Within rMS-RPBEl, Rb4Te3Se [Pm] is found to have a calculated E_gap of 1.29 eV.

SrVI4 [P2/m] was studied in DSH, where its calculated E_gap equals 5.06 eV.

Within PBEsol0, NaLiZnS2 [I-4m2] is found to have a calculated E_gap of 3.79 eV. Experiment gives NaLiZnS2 (alloy, P-3m1) a band gap of 3.41 eV (UV-Vis transmission).

Within WC, Sc2GeO5 [C2/c] (-2% uniaxial strain along [010]) is found to have a calculated E_gap of 4.25 eV.

TiSi2 [Cmmm] was studied in PBEsol+DMFT, where its calculated E_gap equals 0.00 eV. In the lab, TiSi2 (face-centred orthorhombic, Fddd) shows a band gap of 0 eV (a metal, no gap).

Within r2SCAN50, Ag3AsS4 (silver thioarsenate) [Pmn21] (+6.75% shear strain between [100] and [010]) is found to have a calculated E_gap of 4.36 eV.

Cd4STe3 [R3m] was studied in DFT (PBEsol), where its calculated E_gap equals 0.20 eV.

Within HSE06 hybrid DFT, MgCdCo2Ni2In2 [P-4m2] (at 6 GPa) is found to have a calculated E_gap of 0.00 eV.

Within HSE06 hybrid DFT, Ti2Cr2C3 [R-3m] (on the lattice of Ti2Mo2C3) is found to have a calculated E_gap of 0.00 eV.

Ga3Al4As4Sb3 [R3m] was studied in HSE06 hybrid DFT, where its calculated E_gap equals 1.16 eV.

Within PBEsol+D3(BJ), C2H10BN [P21/c] (at 1.5 GPa) is found to have a calculated E_gap of 6.37 eV.

In2AsP [P4/mmm] (+0.75% shear strain between [001] and [110]) was studied in HSE06 hybrid DFT, where its calculated E_gap equals 0.00 eV.

GeF2O3S2 [P3121] was studied in HSE06+D3(BJ), where its calculated E_gap equals 2.01 eV.

hexagonal ditantalum nitride [P-31m] (-1.2% uniaxial strain along [1-100]) was studied in r2SCAN+SOC, where its calculated E_gap equals 0.00 eV. Experimentally, unstrained Ta2N (hexagonal, P63/mmc) has a band gap of 0 eV (metallic, no gap).

Within HSE06 hybrid DFT, IrCoCu2Al6 [P-3m1] (P-3m1 order with 33% unlike pairs) is found to have a calculated E_gap of 0.00 eV.

Within HSE06 hybrid DFT, Gd2Co2B3C [P1] (at 6 GPa) is found to have a calculated E_gap of 0.00 eV.

MgMnRu2 [R-3m] (+3% biaxial strain in the (0001) plane) was studied in BEEF-vdW, where its calculated E_gap equals 0.00 eV.

Within GAM, Sc2Te3 (scandium(III) telluride) [Fddd] is found to have a calculated E_gap of 0.27 eV.

Within vdW-DF, RbZnAuTe2 [Cmme] (+2.4% biaxial strain in the (010) plane) is found to have a calculated E_gap of 1.50 eV.

HfTiPt3Ni3 [Fmmm] was studied in DFT (PBEsol), where its calculated E_gap equals 0.00 eV.

Within HSE06+D3(BJ), GeAsSe [Pnna] (+2.25% biaxial strain in the (001) plane) is found to have a calculated E_gap of 2.05 eV.

YGeTaO6 [P42nm] was studied in DFT (PBEsol), where its calculated E_gap equals 2.61 eV.

Within r2SCAN meta-GGA, KVBr6 [F-43m] is found to have a calculated E_gap of 0.41 eV.

Within optB86b-vdW, C2Cl2FNS [P212121] is found to have a calculated E_gap of 3.80 eV.

TiW2O8 [P-3m1] was studied in HSE06+D3, where its calculated E_gap equals 3.96 eV.

ZrAuIn [P-42m] was studied in EV93, where its calculated E_gap equals 0.00 eV.

Nb5Mo4Co [P4/mmm] was studied in BEEF-vdW, where its calculated E_gap equals 0.00 eV.

C20H18F2N2O4 [P-1] was studied in PBEsol+D3, where its calculated E_gap equals 1.20 eV.

Within HSE12, C8H18N2O4 [C2/m] (at 6 GPa) is found to have a calculated E_gap of 6.84 eV.

Within HSE06 hybrid DFT, Cu2HgSnSeTe3 [Cm] (remark: doubtful) is found to have a calculated E_gap of 0.32 eV.

ZrTi6C2N5 [Cm] was studied in SOGGA, where its calculated E_gap equals 0.00 eV.

Within DFT (PBEsol), Sr3RuSe6 [R-3c] is found to have a calculated E_gap of 0.00 eV.